[r2SCAN meta-GGA] W3MoAl4B4 [Pmm2]: B0 = 240 GPa
[DFT (PBEsol)] CsYZnS3 [Cmcm]: atomic volume = 26 Å³ per atom
[r2SCAN meta-GGA] Rh₃NiNd₂Ge₄(104) surface [P4̄m2], nonmagnetic calculation: surface formation energy = 1.3 J/m²
[r2SCAN+rVV10] ScTlTe₂ [R3̄m]: ΔHf = -1.1 eV per atom
[DFT (PBEsol)] Co₃Lu₅ [P4/ncc]: density = 11.22 g/cm3, total density of states (TDOS) at EF = 0.68 per eV per atom
[phonons at Γ and the response to a field (r2SCAN)] SnAgCu₂P₇ [P1̄]: static relative permittivity supplied to AMSET = 17.1, effective POP energy = 15 meV
[r2SCAN+D4] ZrTe₅ [Cmcm]: modulus of elasticity in shear = 11 GPa, E = 29 GPa [measured: Young's modulus = 110 GPa (orthorhombic, single crystal, 298 K, approximate value, flexural, vibrating reed)]
[HSE06 hybrid DFT] Sb2SeS2 [R3m]: calculated direct gap Eg^dir = 0.66 eV [measured: Sb2SeS2 (alloy, Pnma): band gap = 1.42 eV (film, optical transmission)]